| formula | symmetry | case | experiment | theory | volume [Å³ per atom] |
|---|---|---|---|---|---|
| ordered Ge0.5Si0.5O2 | No. 216 | - | - | SevenNet-0+D3(BJ) (machine-learned potential) | 19.0 |
| Al2O3 | No. 58 | - | Al2O3 (R-3c): volume = 8.50 Å³/atom (diffraction) | PBEsol | 13.8 |
| B2 CoAl | Pm-3m | at 2.5 GPa | - | r2SCAN | 11.1 |
| In4AlP5 | R3m | - | - | PET-MAD-S 1.6 (machine-learned potential) | 24.6 |
| ordered ZnS0.5Se0.5 | No. 156 | - | - | PBE | 21.9 |
| MgZn3O4 | P3m1 | - | - | PBE | 12.3 |
| ordered MoS1.5Se0.5 | No. 156 | - | - | LDA | 17.5 |
| Ru4GeSn3 | R3 | - | - | LDA | 15.9 |